Simulation summary

- cubic GeTe [Fm-3m]: r²SCAN bulk modulus B0 53 GPa [experiment: GeTe (R3m): bulk modulus 49.9 GPa]
- CoCu3 [Pmmm], (001) biaxial strain, ε = +1%: SevenNet-l3i5 (machine-learned potential) E(ε) − E(0) 2.255 meV per atom, avg. in-plane stress (+ = tension) 3.098 GPa
- ZrCoH3 [Cmcm]: GGA-PBE length of lattice vector a 3.537 Å, cell parameter along the b axis 10.37 Å, lattice parameter c 4.312 Å, crystallographic density Dx 6.431 g/cm3, average nearest-neighbor distance 1.750 Å, distance from zirconium to the closest atom in its first coordination shell 2.133 Å [experiment: a = 3.527, b = 10.463, c = 4.343 Å (powder, 298 K, diffraction, on the paper's own axes), density 6.5 g/cm³]
- SnGe2SeTe2 [P3m1], +3.6% shear strain between [0001] and [1-100]: DFT-LDA average nearest-neighbor distance 2.810 Å, distance from tin to the closest atom in its first coordination shell 2.814 Å, longest center-to-vertex distance in the Sn coordination polyhedron 2.833 Å
- KLiBi2O6 [R32], ε = -3% along [1-100], all other strain components zero: DFT-LDA E(ε) − E(0) -20.23 meV per atom, longitudinal stress in uniaxial tension (+) or compression (−) -2.942 GPa
- W3MoS2Se6 [P3m1]: PBE+D3(BJ) hole effective mass (harmonic mean over directions) 1.102 m_e
- rutile SnO2 [P42/mnm]: GGA-PBE cell volume per atom 12.6 Å³ per atom [experiment: volume 11.91 Å³/atom (diffraction)]
- Fe2CoNi [P4/mmm]: PET-OMat-S (machine-learned potential) cell volume per atom 10.4 Å³ per atom
- ordered Si0.5Ge0.5 [R-3m], ε_[11-20] = +3%, uniaxial: GFN1-xTB (tight binding) (remark: without LO-TO splitting) top zone-centre optical mode 423 1/cm [experiment: Si0.5Ge0.5 (diamond-type random alloy, Fd-3m): highest zone-centre phonon 490 cm⁻¹ (film, 300 K, Raman scattering)]
- D022 TiAl3: r²SCAN bulk modulus B0 115 GPa [experiment: bulk modulus 105.6 GPa (tI8, polycrystal, average of single-crystal constants)]
- Ti4CoAlN2 [P-6m2], under 4.5 GPa pressure: LAK density of electronic states g(E) within roughly 0.2 eV on either side of the Fermi level 0.724 states/eV per atom
- Ag2PbPBr [Cmmm]: r²SCAN crystallographic density Dx 7.000 g/cm3, average nearest-neighbor distance 2.586 Å, length of lattice vector a 5.692 Å, cell parameter along the b axis 7.534 Å, lattice parameter c 5.906 Å, average of the 8 shortest interatomic distances from the Ag site 2.999 Å
- NbTaZr2Si4 [Pmmm]: PET-MAD-S 1.6 (machine-learned potential) formation energy per atom -0.39 eV atom⁻¹
- CoAgZn2 [P4/mmm], (001) biaxial strain, ε = +0.5%: r²SCAN avg. Fermi velocity vF 5.431 10⁵ m/s
- ordered FeSe0.5Te0.5 [P4mm], (001) biaxial strain, ε = -1.2%: rev-vdW-DF2 cell volume per atom 19.1 Å³ per atom
- Zr2TiN3 [C2/m], ε_[010] = -1.6%, uniaxial: GGA-PBE longest center-to-vertex distance in the N coordination polyhedron 2.306 Å, average strain perpendicular to the loading direction 0.418 %